{"compound": "TiFe2Cd", "space_group": "P4/mmm", "method": "LDA", "remark": "doubtful", "density of states within about 0.2 eV of the Fermi level [states/eV per atom]": 1.138, "mean Fermi velocity [10⁵ m/s]": 1.735, "spin polarisation near the Fermi level [%]": -53.57, "largest spin moment on one atom [μB]": 1.700}
{"compound": "MoS2", "space_group": "R-3m", "method": "r²SCAN+D3(BJ)", "density [g/cm³]": 4.993, "mean distance to the nearest neighbour [Å]": 2.415, "lattice constant a [Å]": 3.192, "lattice constant c [Å]": 18.11, "mean distance from the Mo site to its 6 nearest neighbours [Å]": 2.415, "lab value": "MoS2 (hexagonal, molybdenite, P63/mmc): density 5.06 g/cm³ (288 K)"}
{"compound": "AlB2-type TiB2", "system": "+2.4% uniaxial strain along [11-20]", "method": "PET-OMat-S (machine-learned potential)", "volume [Å³/atom]": 8.7, "lab value": "unstrained TiB2 (P6/mmm): volume 8.55 Å³/atom (diffraction)"}
{"compound": "MgVO3", "space_group": "Cmcm", "system": "+0.8% biaxial strain in the (100) plane", "method": "LDA", "net magnetic moment [μB/atom]": 0.20}
{"compound": "As2SSe2", "space_group": "R-3m", "system": "-1.2% uniaxial strain along [11-20]", "method": "rev-vdW-DF2", "mean electron effective mass [m_e]": 0.12}
{"compound": "Zn5Cu", "space_group": "P4/mmm", "method": "PBEsol", "remark": "doubtful: the cell is unstable against strain in DFT", "elastic constant C11 [GPa]": 86.53, "elastic constant C12 [GPa]": 123.5, "elastic constant C13 [GPa]": 86.81, "elastic constant C33 [GPa]": 109.2, "elastic constant C44 [GPa]": -16.11}
{"compound": "ScZr2In3", "space_group": "Cmmm", "system": "-1.2% biaxial strain in the (010) plane", "method": "PBEsol", "density of states within about 0.2 eV of the Fermi level [states/eV per atom]": 0.779, "energy relative to the unstrained cell [meV/atom]": 3.088, "mean in-plane stress, positive in tension [GPa]": -1.909}
{"compound": "Al3Sc2In2N7", "space_group": "I4/mmm", "system": "+0.75% biaxial strain in the (001) plane", "method": "r2SCAN", "volume [Å³/atom]": 10.7}
{"compound": "MgPbSSe", "space_group": "P-6m2", "method": "HSE06@PBE", "theoretical smallest direct gap [eV]": 1.479}
{"compound": "C10H24Cu2N4O8", "space_group": "P-1", "method": "GW (G0W0 from r²SCAN)", "remark": "not the ground state", "theoretical band gap [eV]": 4.25}
{"compound": "ZrNbCAs", "space_group": "P-3m1", "system": "+1.2% biaxial strain in the (10-10) plane", "method": "r2SCAN", "density of states within about 0.4 eV of the Fermi level [states/eV per atom]": 0.360, "energy relative to the unstrained cell [meV/atom]": 4.915, "mean in-plane stress, positive in tension [GPa]": 4.107}
{"compound": "Ruddlesden–Popper Sr3Ti2O7", "system": "-3% biaxial strain in the (110) plane", "method": "r2SCAN", "strain normal to the (110) plane [%]": 1.967}
{"compound": "Rb2ZnS2", "space_group": "Ibam", "method": "r2SCAN", "mean electron effective mass [m_e]": 0.29}
{"compound": "TiNb2Mo3", "space_group": "Cmmm", "system": "+1.5% biaxial strain in the (010) plane", "method": "AM05", "density of states within about 0.2 eV of the Fermi level [states/eV per atom]": 1.048}
{"compound": "LiZrPtIn", "space_group": "P4/nmm", "method": "MACE-MPA-0 (machine-learned potential)", "formation energy [eV/atom]": -0.62}
{"compound": "SrBi2S4", "space_group": "Cmcm", "method": "SG4", "mean electron effective mass [m_e]": 0.22}
{"compound": "MnFePtNi", "space_group": "Pmmm", "system": "at 3 GPa", "method": "PBEsol", "lattice constant a [Å]": 3.625, "lattice constant b [Å]": 3.646, "lattice constant c [Å]": 3.679, "density [g/cm³]": 12.45, "mean distance to the nearest neighbour [Å]": 2.571, "shortest distance from Pt to its first shell of neighbours [Å]": 2.571}
{"compound": "Li2SrO2", "space_group": "P-3m1", "method": "mBEEF", "hole mass (harmonic mean over directions) [m_e]": 1.168}
{"compound": "Fe4Co3Pd", "space_group": "I4/mmm", "method": "r2SCAN", "density of states within about 0.2 eV of the Fermi level [states/eV per atom]": 0.508, "spin polarisation near the Fermi level [%]": -49.60, "largest spin moment on one atom [μB]": 3.002}
{"compound": "UOsGa5", "space_group": "P4/mmm", "method": "HSE06", "density of states within about 0.4 eV of the Fermi level [states/eV per atom]": 0.422, "largest spin moment on one atom [μB]": 2.119}
{"compound": "Ta2Co6B", "space_group": "Fm-3m", "system": "spins ferromagnetic", "method": "MS-B86bl", "density of states within about 0.2 eV of the Fermi level [states/eV per atom]": 0.441, "spin polarisation near the Fermi level [%]": -77.84, "largest spin moment on one atom [μB]": 0.224}
{"compound": "ordered W0.25Mo0.75S0.5Se1.5", "space_group": "P3m1", "method": "HSE06", "theoretical smallest direct gap [eV]": 1.370}
{"compound": "Pt5Cu7", "space_group": "Cmmm", "method": "LDA", "density of states within about 0.4 eV of the Fermi level [states/eV per atom]": 0.628}
{"compound": "Zr2NiSi", "space_group": "P-1", "method": "r2SCAN", "density of states within about 0.4 eV of the Fermi level [states/eV per atom]": 0.820, "energy relative to the Pmma order [meV/atom]": -38.86}